Relaxed structures from a DFT study of Mo on Nb's site in Nb2O5 (C2/c)

They can include metastable forms and reference structures, such as a clean host or a free molecule. Learned potentials proposed many of the starting structures, and made any amorphous part.

A periodic cell (MoNb19O50, charge +1), relaxed in DD-RSH-CAM with forces of up to 0.24 eV/Å left:
70
Lattice="6.3972 -7.3394 0.0298 -7.8231 -2.4465 5.3619 -4.9713 -7.3394 -5.4214" pbc="T T T"
Nb -0.779 -13.459 -4.079
Nb -3.531 -11.009 -4.053
O -5.25 -6.706 -4.048
Mo -3.541 -6.145 -4.027
O -1.721 -14.985 -3.39
O -1.722 -10.101 -3.385
O 2.215 -12.017 -2.78
O -4.212 -9.535 -2.813
O -0.757 -12.483 -2.618
O -7.171 -10.034 -2.64
O -0.753 -7.591 -2.613
O -3.236 -11.898 -2.06
O -3.249 -7.011 -2.052
O 3.162 -9.478 -2.005
Nb -4.195 -13.376 -1.371
O -6.026 -12.858 -1.36
Nb -1.424 -10.958 -1.368
Nb -7.852 -8.548 -1.405
Nb -4.239 -8.528 -1.355
O -6.05 -7.95 -1.373
Nb -1.438 -6.093 -1.382
O 0.362 -5.491 -1.354
Nb 2.187 -10.99 -1.318
O 0.375 -10.393 -1.349
Nb 2.167 -6.091 -1.334
O -2.481 -14.365 -0.696
O -8.852 -11.897 -0.71
O -2.441 -9.462 -0.701
O 3.964 -7.018 -0.663
O -2.436 -4.571 -0.689
O -4.92 -10.055 -0.128
O 1.479 -7.581 -0.08
O -4.915 -5.16 -0.124
O 1.483 -2.67 -0.088
O -4.95 -14.973 -0.032
O -7.862 -14.43 0.054
O -1.491 -11.987 0.072
O -7.91 -9.537 0.065
O -1.481 -7.087 0.079
O -1.472 -2.189 0.094
O -3.964 -12.575 0.644
O -10.431 -10.026 0.721
O -3.957 -7.673 0.652
O 2.46 -5.209 0.703
O -3.957 -2.771 0.651
O -6.743 -11.649 1.333
Nb -8.513 -11.055 1.302
Nb -4.926 -11.034 1.34
O -0.357 -9.188 1.336
Nb -2.159 -8.589 1.32
O -6.76 -6.748 1.305
Nb -8.561 -6.156 1.282
Nb -4.947 -6.158 1.331
O -0.351 -4.287 1.346
Nb -2.163 -3.698 1.319
Nb 1.44 -8.59 1.37
O -3.157 -10.114 1.993
O -9.594 -7.68 1.959
O -3.163 -5.212 2.007
O -5.632 -9.542 2.574
O 0.764 -7.098 2.632
O -5.658 -4.639 2.553
O -8.59 -5.157 2.741
O -2.189 -7.586 2.776
O -4.664 -7.015 3.359
O -4.675 -2.129 3.359
Nb -2.868 -10.989 4.017
O -1.07 -10.389 4.036
Nb -2.867 -6.089 4.014
Nb -5.664 -3.658 4.003

A periodic cell (MoNb19O50, net moment 1 μB), relaxed in DD-RSH-CAM with forces of up to 0.22 eV/Å left:
70
Lattice="6.3972 -7.3394 0.0298 -7.8231 -2.4465 5.3619 -4.9713 -7.3394 -5.4214" pbc="T T T"
Nb -0.698 -13.509 -4.07
Nb -3.521 -11.037 -4.072
O -5.327 -6.769 -4.055
Mo -3.513 -6.097 -4.006
O -1.733 -15.005 -3.385
O -1.74 -10.112 -3.389
O 2.159 -11.999 -2.778
O -4.214 -9.536 -2.815
O -0.772 -12.481 -2.611
O -7.158 -10.038 -2.639
O -0.768 -7.589 -2.607
O -3.255 -11.901 -2.053
O -3.243 -7.002 -2.063
O 3.155 -9.474 -2.011
Nb -4.193 -13.383 -1.361
Nb -1.416 -10.973 -1.392
Nb -7.838 -8.537 -1.414
Nb -4.228 -8.534 -1.363
O -6.039 -7.94 -1.377
Nb -1.429 -6.09 -1.38
O -6.022 -12.866 -1.347
Nb 2.177 -10.986 -1.316
O 0.367 -10.375 -1.343
Nb 2.172 -6.087 -1.314
O 0.366 -5.488 -1.344
O -2.465 -14.352 -0.693
O -8.833 -11.916 -0.722
O -2.443 -9.458 -0.71
O 3.954 -7.019 -0.658
O -2.444 -4.571 -0.699
O -4.921 -10.042 -0.125
O 1.474 -7.588 -0.079
O -4.92 -5.142 -0.113
O 1.465 -2.712 -0.111
O -4.912 -14.986 -0.043
O -7.864 -14.44 0.058
O -1.492 -11.975 0.069
O -7.877 -9.517 0.053
O -1.479 -7.084 0.078
O -1.477 -2.195 0.08
O -10.361 -10.138 0.627
O -3.974 -12.571 0.658
O -3.954 -7.656 0.659
O 2.443 -5.212 0.689
O -3.955 -2.768 0.662
O -6.773 -11.612 1.303
Nb -8.599 -11.018 1.278
Nb -4.973 -11.032 1.338
O -0.36 -9.182 1.341
Nb -2.169 -8.594 1.317
O -6.751 -6.733 1.311
Nb -8.558 -6.142 1.284
O -0.359 -4.296 1.346
Nb -2.159 -3.699 1.32
Nb 1.446 -8.588 1.379
Nb -4.95 -6.136 1.352
O -3.164 -10.106 1.996
O -9.53 -7.665 1.967
O -3.145 -5.214 2.006
O -5.635 -9.54 2.589
O 0.758 -7.097 2.637
O -5.625 -4.645 2.596
O -8.586 -5.14 2.745
O -2.185 -7.59 2.775
O -4.657 -7.023 3.36
O -4.668 -2.122 3.361
Nb -2.873 -10.986 4.011
O -1.077 -10.379 4.028
Nb -2.866 -6.095 4.023
Nb -5.67 -3.625 4.056

A periodic cell (MoNb19O50, charge -1, net moment 2 μB), relaxed in DD-RSH-CAM with forces of up to 0.19 eV/Å left:
70
Lattice="6.3972 -7.3394 0.0298 -7.8231 -2.4465 5.3619 -4.9713 -7.3394 -5.4214" pbc="T T T"
O 1.032 -14.083 -4.052
Nb -0.687 -13.517 -4.078
Nb -3.527 -11.064 -4.044
Mo -3.485 -6.071 -3.966
O -1.733 -15.027 -3.388
O -1.747 -10.111 -3.389
O 2.157 -11.967 -2.784
O -4.223 -9.547 -2.807
O -0.766 -12.479 -2.611
O -7.146 -10.044 -2.643
O -0.77 -7.582 -2.614
O -3.258 -11.931 -2.022
O 3.151 -9.461 -2.003
O -3.235 -7.023 -2.044
O -6.045 -12.836 -1.37
Nb -1.455 -11.012 -1.406
Nb -7.833 -8.53 -1.412
Nb -4.229 -8.543 -1.357
O -6.03 -7.931 -1.383
Nb -1.442 -6.09 -1.378
Nb -4.259 -13.488 -1.316
Nb 2.146 -10.97 -1.313
O 0.345 -10.377 -1.348
Nb 2.163 -6.085 -1.315
O 0.36 -5.491 -1.342
O -2.409 -14.349 -0.694
O -8.827 -11.921 -0.729
O -2.447 -9.462 -0.699
O 3.948 -7.015 -0.663
O -2.448 -4.574 -0.707
O -4.874 -14.953 -0.151
O -4.927 -10.033 -0.113
O 1.477 -7.606 -0.098
O -4.924 -5.136 -0.112
O 1.466 -2.713 -0.077
O -7.849 -9.523 0.048
O -7.877 -14.428 0.056
O -1.471 -11.966 0.087
O -1.472 -7.082 0.082
O -1.48 -2.192 0.081
O -10.304 -10.152 0.593
O -3.958 -12.55 0.678
O -3.954 -7.651 0.664
O 2.419 -5.219 0.676
O -3.953 -2.771 0.66
O -6.768 -11.621 1.297
Nb -8.613 -11.017 1.272
Nb -4.983 -11.041 1.342
O -0.361 -9.187 1.346
Nb -2.167 -8.602 1.312
O -6.743 -6.729 1.322
Nb -8.551 -6.124 1.289
O -0.371 -4.303 1.335
Nb -2.167 -3.698 1.317
Nb 1.445 -8.574 1.386
Nb -4.951 -6.129 1.358
O -3.16 -10.102 2.006
O -9.491 -7.638 1.968
O -3.149 -5.215 2.001
O -5.639 -9.537 2.586
O 0.769 -7.092 2.588
O -5.617 -4.651 2.617
O -2.186 -7.59 2.768
O -8.577 -5.125 2.757
O -4.662 -7.026 3.355
O -4.663 -2.127 3.358
Nb -2.872 -10.981 4.012
O -1.076 -10.375 4.04
Nb -2.872 -6.093 4.019
Nb -5.671 -3.616 4.08

A periodic cell (MoNb19O50, charge -2, net moment 3 μB), relaxed in DD-RSH-CAM with forces of up to 0.17 eV/Å left:
70
Lattice="6.3972 -7.3394 0.0298 -7.8231 -2.4465 5.3619 -4.9713 -7.3394 -5.4214" pbc="T T T"
O 1.003 -14.122 -4.064
Nb -0.673 -13.52 -4.096
Nb -3.527 -11.077 -4.028
Mo -3.473 -6.117 -3.894
O -1.732 -15.032 -3.39
O -1.741 -10.107 -3.402
O 2.157 -11.933 -2.764
O -4.224 -9.532 -2.808
O -0.746 -12.483 -2.618
O -7.141 -10.043 -2.647
O -0.778 -7.579 -2.621
O -3.225 -11.893 -2.05
O 3.158 -9.439 -2.007
O -3.235 -7.027 -1.963
O -6.075 -12.772 -1.412
Nb -1.499 -11.049 -1.421
O 0.325 -10.375 -1.36
Nb -7.836 -8.523 -1.412
O -6.03 -7.929 -1.375
Nb -1.456 -6.088 -1.367
Nb -4.321 -13.562 -1.27
Nb 2.111 -10.953 -1.308
Nb -4.236 -8.557 -1.336
Nb 2.155 -6.08 -1.319
O 0.357 -5.494 -1.344
O -2.382 -14.345 -0.691
O -8.819 -11.928 -0.742
O -2.446 -9.461 -0.686
O 3.945 -7.013 -0.672
O -2.443 -4.572 -0.699
O -4.896 -14.891 -0.22
O -4.925 -10.03 -0.099
O 1.478 -7.612 -0.11
O -4.93 -5.133 -0.11
O 1.469 -2.713 -0.069
O -7.867 -14.43 0.045
O -7.829 -9.525 0.044
O -1.466 -11.967 0.096
O -1.453 -7.076 0.098
O -1.48 -2.189 0.08
O -10.261 -10.196 0.552
O -3.955 -12.546 0.675
O -3.951 -7.65 0.679
O 2.406 -5.218 0.66
O -3.951 -2.765 0.67
O -6.757 -11.635 1.289
Nb -8.618 -11.017 1.265
Nb -2.159 -8.61 1.307
O -6.74 -6.736 1.329
Nb -8.547 -6.127 1.29
O -0.375 -4.297 1.328
Nb -2.174 -3.693 1.313
Nb -4.988 -11.054 1.356
O -0.358 -9.193 1.351
Nb 1.446 -8.55 1.396
Nb -4.953 -6.127 1.361
O -3.151 -10.101 2.01
O -9.472 -7.624 1.978
O -3.151 -5.217 1.995
O -5.643 -9.537 2.581
O 0.775 -7.084 2.561
O -5.611 -4.658 2.615
O -2.179 -7.591 2.764
O -8.57 -5.121 2.76
O -4.67 -7.03 3.348
O -4.66 -2.129 3.362
Nb -2.877 -10.983 4.007
O -1.074 -10.375 4.038
Nb -2.859 -6.085 4.006
Nb -5.673 -3.623 4.09

A periodic cell (MoNb19O50, charge -3), relaxed in DD-RSH-CAM with forces of up to 0.17 eV/Å left:
70
Lattice="6.3972 -7.3394 0.0298 -7.8231 -2.4465 5.3619 -4.9713 -7.3394 -5.4214" pbc="T T T"
O 1.028 -14.066 -4.051
Nb -0.679 -13.517 -4.112
Nb -3.53 -11.085 -4.023
Mo -3.497 -6.056 -3.971
O -1.73 -15.038 -3.382
O -1.747 -10.122 -3.399
O 2.189 -11.981 -2.762
O -4.233 -9.545 -2.804
O -0.764 -12.487 -2.609
O -7.134 -10.047 -2.641
O -0.752 -7.594 -2.621
O -3.243 -11.91 -2.042
O 3.163 -9.457 -2.024
O -3.224 -7.014 -2.048
O -6.036 -12.856 -1.375
Nb -1.44 -11.036 -1.434
O 0.343 -10.381 -1.366
Nb -7.832 -8.549 -1.431
O -6.019 -7.933 -1.378
Nb -1.44 -6.107 -1.405
O 0.359 -5.488 -1.35
Nb -4.243 -13.489 -1.3
Nb 2.151 -10.995 -1.287
Nb -4.225 -8.539 -1.35
Nb 2.15 -6.114 -1.305
O -2.408 -14.361 -0.692
O -8.803 -11.94 -0.732
O -2.442 -9.453 -0.703
O 3.928 -7.03 -0.667
O -2.428 -4.591 -0.703
O -4.862 -14.949 -0.118
O -4.918 -10.037 -0.113
O 1.463 -7.61 -0.11
O -4.919 -5.136 -0.097
O 1.472 -2.714 -0.066
O -7.875 -14.453 0.027
O -7.83 -9.534 0.043
O -1.474 -11.978 0.077
O -1.456 -7.095 0.072
O -1.47 -2.197 0.073
O -10.259 -10.186 0.58
O -3.957 -12.555 0.675
O -3.952 -7.654 0.656
O 2.389 -5.228 0.667
O -3.927 -2.762 0.657
Nb -8.613 -11.028 1.249
O -6.752 -11.634 1.278
O -0.371 -9.203 1.348
Nb -2.147 -8.621 1.281
O -6.738 -6.734 1.325
Nb -8.553 -6.131 1.279
O -0.374 -4.304 1.325
Nb -2.175 -3.69 1.297
Nb -4.98 -11.046 1.353
Nb 1.458 -8.551 1.417
Nb -4.95 -6.138 1.382
O -3.153 -10.112 1.998
O -9.462 -7.637 1.979
O -3.165 -5.22 2
O -5.644 -9.543 2.569
O 0.779 -7.118 2.582
O -5.613 -4.67 2.632
O -2.179 -7.597 2.75
O -8.565 -5.129 2.756
O -4.668 -7.049 3.359
O -4.645 -2.144 3.357
Nb -2.879 -10.993 3.99
O -1.073 -10.391 4.039
Nb -2.866 -6.108 3.979
Nb -5.676 -3.636 4.11

A periodic cell (MoNb19O50, charge -3, net moment 4 μB), relaxed in DD-RSH-CAM with forces of up to 0.19 eV/Å left:
70
Lattice="6.3972 -7.3394 0.0298 -7.8231 -2.4465 5.3619 -4.9713 -7.3394 -5.4214" pbc="T T T"
Nb -0.667 -13.531 -4.096
O -5.389 -6.799 -4.085
Nb -3.531 -11.084 -4.02
Mo -3.476 -6.125 -3.884
O -1.725 -15.031 -3.383
O -1.737 -10.118 -3.395
O 2.152 -11.949 -2.757
O -4.224 -9.544 -2.801
O -0.744 -12.491 -2.612
O -7.138 -10.044 -2.647
O -0.784 -7.588 -2.617
O -3.227 -11.904 -2.043
O 3.153 -9.458 -2.002
O -3.249 -7.042 -1.963
O -6.074 -12.787 -1.413
Nb -1.496 -11.061 -1.415
O 0.321 -10.387 -1.35
Nb -7.838 -8.533 -1.411
O -6.035 -7.933 -1.372
Nb -1.457 -6.092 -1.372
Nb -4.331 -13.57 -1.256
Nb 2.112 -10.973 -1.295
Nb -4.24 -8.565 -1.325
Nb 2.157 -6.106 -1.293
O 0.351 -5.517 -1.324
O -2.384 -14.357 -0.686
O -8.822 -11.935 -0.73
O -2.447 -9.479 -0.685
O 3.955 -7.016 -0.658
O -2.451 -4.574 -0.686
O -4.905 -14.905 -0.21
O -4.927 -10.041 -0.096
O 1.483 -7.62 -0.101
O -4.934 -5.146 -0.098
O 1.465 -2.721 -0.064
O -7.826 -9.534 0.05
O -7.863 -14.433 0.054
O -1.468 -11.981 0.105
O -1.466 -7.085 0.106
O -1.487 -2.202 0.077
O -10.265 -10.197 0.565
O -3.956 -12.555 0.673
O -3.961 -7.666 0.679
O 2.412 -5.223 0.676
O -3.96 -2.78 0.672
O -6.759 -11.637 1.304
Nb -8.615 -11.027 1.27
O -0.358 -9.192 1.345
Nb -2.163 -8.602 1.298
O -6.751 -6.743 1.342
Nb -8.546 -6.146 1.293
O -0.371 -4.311 1.332
Nb -2.169 -3.692 1.304
Nb -4.978 -11.056 1.372
Nb 1.44 -8.568 1.41
Nb -4.949 -6.13 1.387
O -3.172 -10.117 2.023
O -9.488 -7.64 1.985
O -3.152 -5.218 1.998
O -5.646 -9.549 2.588
O 0.771 -7.088 2.572
O -5.619 -4.664 2.623
O -2.176 -7.596 2.77
O -8.565 -5.131 2.762
O -4.647 -7.032 3.349
O -4.646 -2.129 3.361
Nb -2.879 -10.989 3.993
O -1.064 -10.39 4.045
Nb -2.876 -6.102 4.003
Nb -5.673 -3.627 4.104

A periodic cell (MoNb19O50, charge -3, net moment 2 μB), relaxed in DD-RSH-CAM with forces of up to 0.13 eV/Å left:
70
Lattice="6.3972 -7.3394 0.0298 -7.8231 -2.4465 5.3619 -4.9713 -7.3394 -5.4214" pbc="T T T"
Nb -0.638 -13.542 -4.102
O -5.362 -6.798 -4.059
Nb -3.529 -11.095 -4.031
Mo -3.426 -6.142 -3.843
O -1.713 -15.04 -3.392
O -1.73 -10.126 -3.41
O -4.237 -9.568 -2.824
O 2.177 -11.956 -2.743
O -7.13 -10.051 -2.671
O -0.735 -12.494 -2.631
O -0.783 -7.594 -2.642
O -3.211 -11.895 -2.069
O 3.158 -9.455 -2.007
O -3.29 -7.092 -1.933
Nb -1.545 -6.053 -1.488
O -6.068 -12.803 -1.409
Nb -1.52 -11.055 -1.449
O 0.316 -10.364 -1.39
Nb -7.856 -8.538 -1.417
O -6.053 -7.938 -1.398
O 0.383 -5.496 -1.359
Nb 2.087 -10.944 -1.304
Nb -4.282 -8.602 -1.338
Nb 2.104 -6.065 -1.3
Nb -4.334 -13.585 -1.225
O -2.374 -14.357 -0.699
O -8.804 -11.946 -0.74
O -2.454 -9.506 -0.689
O -2.459 -4.574 -0.699
O 3.985 -7.02 -0.648
O -4.891 -14.917 -0.183
O -4.942 -10.04 -0.106
O 1.479 -7.613 -0.096
O -4.941 -5.118 -0.107
O 1.473 -2.722 -0.075
O -7.812 -9.545 0.038
O -1.479 -2.203 0.042
O -7.851 -14.44 0.053
O -1.439 -11.985 0.073
O -1.486 -7.139 0.125
O -10.241 -10.206 0.557
O -3.939 -12.542 0.651
O -4.005 -7.657 0.676
O 2.411 -5.225 0.659
O -3.953 -2.768 0.655
Nb -2.074 -8.505 1.217
O -6.726 -11.633 1.319
Nb -8.573 -11.048 1.257
O -6.718 -6.738 1.329
Nb -8.498 -6.098 1.276
O -0.367 -4.317 1.314
Nb -2.16 -3.681 1.276
Nb -4.927 -11.019 1.393
O -0.317 -9.236 1.366
Nb 1.456 -8.555 1.41
Nb -4.922 -6.132 1.361
O -9.445 -7.603 1.91
O -3.175 -10.126 2.023
O -3.147 -5.212 1.978
O -5.651 -9.546 2.599
O 0.784 -7.104 2.593
O -5.612 -4.647 2.627
O -2.188 -7.596 2.769
O -8.54 -5.117 2.755
O -4.664 -7.01 3.35
O -4.637 -2.136 3.364
Nb -2.87 -10.945 3.97
Nb -2.871 -6.127 3.99
O -1.061 -10.368 4.053
Nb -5.667 -3.639 4.108
